First-principles data

At the PBEsol+U level, orthorhombic manganese(II) oxide (space group Cmc21) shows a magnetic moment of 0.00 μB/atom.
According to r2SCAN, monoclinic cobalt zinc silicide (CoZnSi) (space group P21/m) has an elastic Debye temperature of 471.4 K.
According to r2SCAN, Sc3In2AgSe8 (space group R3m) has a computed band gap of 0.40 eV.
At the r2SCAN level, tetragonal intermetallic LuMo5 (space group P4/mmm) shows a density of states within about 0.2 eV of the Fermi level of 0.728 states/eV per atom.
According to r2SCAN, tetragonal intermetallic WAu3 (space group P4/nmm) has a formation energy of 0.21 eV/atom.
According to r2SCAN, tetragonal intermetallic PrAgGa2Al (space group I-4m2) has a density of states within about 0.2 eV of the Fermi level of 0.940 states/eV per atom, a spin polarisation near the Fermi level of 71.52 % and a largest spin moment on one atom of 2.208 μB.
In the lab, unstrained Co2B (tetragonal CuAl2-type, I4/mcm) shows an ordered moment of 0.8 μB (for Co). According to HSE06, tetragonal dicobalt boride (space group I4/mcm) (-0.8% biaxial strain in the (001) plane) has a density of states within about 0.2 eV of the Fermi level of 0.183 states/eV per atom, a spin polarisation near the Fermi level of -25.45 %, a largest spin moment on one atom of 1.641 μB, an energy relative to the unstrained cell of 1.463 meV/atom and a mean in-plane stress, positive in tension of -3.996 GPa.
At the PBEsol level, tetragonal cesium rubidium sulfide (CsRbS) (space group P42/mmc) (remark: without LO-TO splitting) shows a highest zone-center phonon of 176 cm-1.
According to QSGW, InAl2AsP2 (space group P3m1) has a computed smallest direct gap of 2.886 eV.
At the PET-OMAD-S (machine-learned potential) level, trigonal Zn5S4Te (space group P3m1) (-3% uniaxial strain along [1-100]) shows a volume of 20.6 Å³/atom.
According to Stillinger-Weber (force field), Cd2Zn3Se3Te2 (space group R3m) (-1% biaxial strain in the (11-20) plane) has a lowest optical phonon at the zone centre (negative if imaginary) of 34.84 cm⁻¹.
According to PBEsol, rhombohedral yttrium lutetium tungsten oxide (Y3Lu3WO12) (space group R3) has a volume of 12.9 Å³/atom.